- rock-salt CdS (space group Fm-3m): PBEsol density 6.124 g/cm³, mean distance to the nearest neighbour 2.696 Å, lattice constant a 5.391 Å, mean distance from the Cd site to its 6 nearest neighbours 2.696 Å [lab value: a = 5.464 Å (powder); CdS (P63mc): density = 4.82 g/cm³ (300 K)]
- Suzuki phase Br8Li6Mg: PBEsol density 3.676 g/cm³, mean distance to the nearest neighbour 2.685 Å, lattice constant a 10.84 Å, mean distance from the Br site to its first shell of neighbours 2.703 Å [lab value: a = 10.98 Å (single crystal, single-crystal X-ray diffraction)]
- AgAu2Sn (space group No. 216): PBEsol density 13.89 g/cm³, mean distance to the nearest neighbour 2.888 Å, lattice constant a 6.671 Å, mean distance from the Sn site to its 8 nearest neighbours 2.888 Å
- Cl2CuF2Ga (space group No. 99): PBE+D3(BJ) density 4.197 g/cm³, mean distance to the nearest neighbour 2.163 Å, lattice constant a 3.456 Å
- AsCu2PSi (space group No. 99): PBE density 5.228 g/cm³, mean distance to the nearest neighbour 2.490 Å, lattice constant a 3.542 Å, lattice constant c 6.611 Å, mean distance from the Si site to its 5 nearest neighbours 2.553 Å
- LaNaO4Ti (space group No. 107): PBEsol density 5.105 g/cm³, mean distance to the nearest neighbour 2.057 Å, lattice constant a 3.783 Å, lattice constant c 12.45 Å, mean distance from the Na site to its 9 nearest neighbours 2.660 Å
- BrNa2O8P (space group No. 143): PBEsol density 1.462 g/cm³, mean distance to the nearest neighbour 1.691 Å, lattice constant a 5.992 Å, lattice constant c 10.41 Å
- As2Ge2STe4 (space group No. 8): PBE density 5.336 g/cm³, mean distance to the nearest neighbour 2.598 Å, lattice constant a 13.35 Å, lattice constant b 5.804 Å, lattice constant c 9.459 Å, β of the conventional cell 134.7 °
- Cl2Na3Sb2V (space group No. 42): PBE density 3.325 g/cm³, mean distance to the nearest neighbour 2.603 Å, lattice constant a 6.893 Å, lattice constant b 11.09 Å, lattice constant c 11.35 Å, mean distance from the Sb site to its first shell of neighbours 2.648 Å
- MoSeTe (space group No. 156): PBE+D3(BJ) density 7.697 g/cm³, mean distance to the nearest neighbour 2.607 Å, lattice constant a 3.380 Å, lattice constant c 26.39 Å, mean distance from the Mo site to its 6 nearest neighbours 2.621 Å
- B2 AlRu (space group Pm-3m): PBE density 7.850 g/cm³, mean distance to the nearest neighbour 2.601 Å, lattice constant a 3.003 Å, mean distance from the Ru site to its 8 nearest neighbours 2.601 Å [lab value: density = 7.87 g/cm³ (CsCl type (B2), theoretical density), a = 2.992 Å (quoted from Fleischer et al.)]
- BiO6Pb2Ta (space group No. 87): LDA density 10.32 g/cm³, mean distance to the nearest neighbour 2.132 Å, lattice constant a 5.822 Å, lattice constant c 8.544 Å, mean distance from the Pb site to its 4 nearest neighbours 2.580 Å
- Co3Cu (space group No. 187): PBEsol density 9.339 g/cm³, mean distance to the nearest neighbour 2.434 Å, lattice constant a 2.467 Å, lattice constant c 8.106 Å, mean distance from the Cu site to its 12 nearest neighbours 2.500 Å
- Al2ClSb (space group No. 187): rev-vdW-DF2 density 3.284 g/cm³, mean distance to the nearest neighbour 2.641 Å, lattice constant a 3.511 Å, lattice constant c 20.01 Å, mean distance from the Al site to its first shell of neighbours 3.059 Å
- Si2TaZr (space group No. 47): PBEsol density 8.293 g/cm³, mean distance to the nearest neighbour 2.652 Å, lattice constant a 3.708 Å, lattice constant b 3.791 Å, lattice constant c 4.677 Å, mean distance from the Zr site to its 12 nearest neighbours 2.882 Å
- CdHgTe2 (space group No. 166): PBEsol density 8.688 g/cm³, mean distance to the nearest neighbour 2.997 Å, lattice constant a 4.243 Å, lattice constant c 20.90 Å, mean distance from the Hg site to its 6 nearest neighbours 3.023 Å